DFT results

Task: estimate the MS2 result for B2 PtMn (Pm-3m) (at 10 GPa).
Answer: magnetic moment 2.2 μB/atom

Task: estimate the LDA result for Cd2HgTe3 (I-4m2).
Answer: computed band gap 0.0 eV

Q: What does PET-OMat-S (machine-learned potential) give for K2PtSSe (Pmmm) (-0.8% equibiaxial strain in (001))?
A: The lowest optical phonon at the zone centre (negative if imaginary) is 32.18 cm⁻¹.

In the lab, Au2O3 (Fdd2) shows a = 10.52, b = 12.827, c = 3.838 Å (diffraction, on the paper's own axes). In the lab, Au2O3 (Fdd2) at ambient pressure shows a density of 11.33 g/cm³.
Task: estimate the PBEsol result for Au2O3 (Fdd2) (under 2 GPa pressure).
Answer: lattice constant a 10.46 Å, lattice constant b 12.79 Å, lattice constant c 3.836 Å, density 11.43 g/cm³, mean distance to the nearest neighbour 1.976 Å and shortest distance from O to its first shell of neighbours 1.957 Å

Task: estimate the PBE result for Ag2PbGeSe4 (I-4).
Answer: lattice constant a 6.137 Å, lattice constant c 12.60 Å, density 5.678 g/cm³ and mean distance to the nearest neighbour 2.558 Å

Task: estimate the MACE-MPA-0 (machine-learned potential) result for AlCuLa2 (P4/mmm).
Answer: formation energy -0.2 eV/atom

Task: estimate the PBEsol result for SnSi3 (R3m).
Answer: volume 24 Å³/atom

Task: estimate the B3LYP result for rock-salt MgS (-1% equibiaxial strain in (001)).
Answer: computed band gap 4.2 eV

Task: estimate the PW91 result for CoMnNa2O4 (I-4m2).
Answer: magnetic moment 0.7 μB/atom

Q: What does PW91 give for C2Ge2Hf3Sn (P3m1) (remark: doubtful: it includes the strain energy of another functional's geometry)?
A: The formation energy is -0.1 eV/atom.

Q: What does HSE06@PBE give for ordered Ge0.1Si0.9 (Cm)?
A: The computed smallest direct gap is 1.515 eV.

Q: What does PBE give for EuTiO3 (Pm-3m) (at 12 GPa)?
A: The computed band gap is 0.0 eV.

Q: What does PBEsol give for ordered Ge0.75Si0.25 (P3m1) (uniaxial ε_[0001] = -1.5%, ε_⊥ = 0)?
A: The mean distance to the nearest neighbour is 2.400 Å, the shortest distance from Si to its first shell of neighbours is 2.387 Å and the longest distance from Si to its first shell of neighbours is 2.402 Å.

Q: What does PBE+D3(BJ) give for S7SeVW3 (P3m1) (+1.2% equibiaxial strain in (0001))?
A: The lattice constant a is 3.205 Å, the lattice constant c is 23.98 Å, the density is 7.050 g/cm³, the mean distance to the nearest neighbour is 2.410 Å, the shortest distance from S to its first shell of neighbours is 2.358 Å and the longest distance from S to its first shell of neighbours is 2.418 Å.

Task: estimate the LDA result for Ba2InS5Sb (Cmc21) (remark: doubtful: it includes the strain energy of another functional's geometry).
Answer: formation energy -1.4 eV/atom

Q: What does PET-OMAD-S+D3(BJ) (machine-learned potential) give for tetragonal BiIO (+1.6% equibiaxial strain in (001))?
A: The energy relative to the unstrained cell is 4.311 meV/atom and the mean in-plane stress, positive in tension is 1.908 GPa.

Q: What does PBEsol give for Cs2Ag4Cl4IBr (Pm) (-2.4% uniaxial strain along [001])?
A: The computed band gap is 2.0 eV.

Q: What does PBE give for HfNbAlC (P-3m1) (P-3m1 order with 17% unlike pairs)?
A: The formation energy is -0.7 eV/atom.

Q: What does PBEsol give for O6RuSr2Ti (P4/mmm) (+1.6% equibiaxial strain in (001))?
A: The density of states within about 0.2 eV of the Fermi level is 0.391 states/eV per atom and the spin polarisation near the Fermi level is 17.22 %.

Q: What does r2SCAN give for BaMn2O6Sr2 (I4/mmm)?
A: The magnetic moment is 0.7 μB/atom.

Task: estimate the PET-OMat-S (machine-learned potential) result for C2N3Ta5 (R-3m).
Answer: volume 11 Å³/atom

Measurements on InNaS2 (rhombohedral layered, R-3m) find a highest zone-centre phonon of 293 cm⁻¹ (film, 300 K, Raman).
Q: What does PBEsol give for InNaS2 (R-3m) ((0001) biaxial strain, ε_∥ = +3%, ε_⊥ = 0) (remark: without LO-TO splitting)?
A: The highest zone-center phonon is 264 cm-1.

When unstrained C (P63/mmc) is measured, the volume is 5.56 Å³/atom (diffraction).
Q: What does PBE give for lonsdaleite (C) (P63/mmc) (+1.6% equibiaxial strain in (0001))?
A: The volume is 6 Å³/atom.

Task: estimate the PBE result for ordered Sn0.25Ge0.25Si0.5N (I-4).
Answer: density of states within about 0.2 eV of the Fermi level 0.119 states/eV per atom

Q: What does LDA give for ordered Hf0.25Ti0.75O2 (C222) (ε_[100] = +1.5%, uniaxial)?
A: The computed band gap is 2.2 eV.

Q: What does PBEsol give for Au5Zn (R32)?
A: The volume is 17 Å³/atom.

Q: What does PBE give for Co6Ge6Zr (P6/mmm) (+4.5% [0001]/[1-100] shear strain)?
A: The mean distance to the nearest neighbour is 2.423 Å, the shortest distance from Co to its first shell of neighbours is 2.377 Å and the longest distance from Co to its first shell of neighbours is 2.672 Å.

Q: What does SevenNet-l3i5 (machine-learned potential) give for AlO8Si2Ta (I-4m2)?
A: The formation energy is -2.7 eV/atom.

Task: estimate the PBE result for a nanosheet of ordered Sn0.5Ge0.5S.
Answer: mean distance to the nearest neighbour 2.487 Å, height between the outermost atoms 2.718 Å, lattice constant a 3.858 Å, lattice constant b 4.417 Å and mean distance from the S site to its first shell of neighbours 2.739 Å

As measured, HgTi3 (Pm-3m) has a volume of 18.07 Å³/atom (diffraction).
Q: What does r2SCAN give for HgTi3 (Pm-3m)?
A: The volume is 18 Å³/atom.

Q: What does TPSS give for Ag5O6Pb2 (P-31m)?
A: The density of states within about 0.4 eV of the Fermi level is 0.102 states/eV per atom.

Q: What does r2SCAN give for CoNa5O4 (Pmn21)?
A: The largest spin moment on one atom is 2.910 μB.